DFT results

Task: estimate the DFT-LDA result for rocksalt BN.
Answer: mean atomic volume 5.2 Å3/atom
Experiment gives BN (F-43m) a volume of 5.91 Å³/atom (diffraction).